crystal	symmetry	case	method	remark	magnetic moment [μB/atom]	experiment
Fe4IrGa5	P4/mmm, #123	-	rSCAN	-	0.77	-
SmSF	P4/nmm, #129	at 12 gigapascals	r²SCAN	-	1.67	-
MgCr3VTe8	R3m	-	HSE06	-	0.74	-
Pd4Co4Si3Ge	I4mm, #107	cell parameters taken from Pd4Pt4Si3Ge	r²SCAN	-	0.32	-
Np2Ni2In	P4/mbm, #127	+1.2% strain applied along the [110] axis	r²SCAN	not the ground state	1.49	-
MoMnCu6	P-6m2, #187	cell parameters taken from MoMnCo6	HSE06	-	0.58	-
CoNiAgCu	Pmm2, #25	-	rMS-RPBEl	-	0.60	-
Mn3FeCo2Ni6	Pmm2, #25	-1% biaxial strain parallel to (001)	r²SCAN	doubtful: it relaxed to a cell whose proportions differ from the given one's by over 8%	1.81	-
Fe5CoNi2	I4/mmm	+1% biaxial strain in the (001) plane	r²SCAN	-	2.11	-
HfVS3Te	P3m1	-	PBEsol	-	0.19	-
AgNi2IO6	R3, #146	+2% (0001) biaxial strain, out-of-plane dimension fixed	GAM	not the ground state	0.40	-
Y2TiPd6	P6/mmm	on the lattice of Y2TiCu6	LDA	-	0.05	-
CoNb	Pm-3m, #221	cell parameters taken from CoV	MS1	-	0.88	-
CoNi2Ga	P4/mmm, #123	-3% (001) biaxial strain, out-of-plane dimension fixed	AM05	-	0.43	-
NdZnPO	R-3m, #166	-	BEEF-vdW	-	0.75	saturation moment per atom 0.42 μB (trigonal rhombohedral bilayer triangular lattice, single crystal, in a saturating field, magnetization)
MnFe3	R-3m, #166	+1.2% strain applied along the [0001] axis	PBEsol	-	1.78	-
Ni3Fe	I4/mmm, #139	cell parameters taken from Ni3Sn	HSE06	-	1.45	unstrained Ni3Fe (Pm-3m): saturation moment per atom 1.183 μB (magnetic induction)
Sn2Mn3S3Se2	R3m	-	TASK	-	1.43	-
LiNi5	Cmmm, #65	-	PBEsol+SOC	-	0.43	-
CrCd3	Pm-3m, #221	-	LAK	not the ground state	1.00	-
CuSnO2	C2/m, #12	-3% biaxial strain parallel to (010)	rVV10	-	0.00	-
Ti2FeGa	F-43m, #216	cell parameters taken from Mn2FeGa	BLYP	-	0.00	-
Cr2Fe	Cmcm	-	MVS	-	0.77	-
Ba2RuCdO6	Fm-3m, #225	-	vdW-DF2	-	0.20	-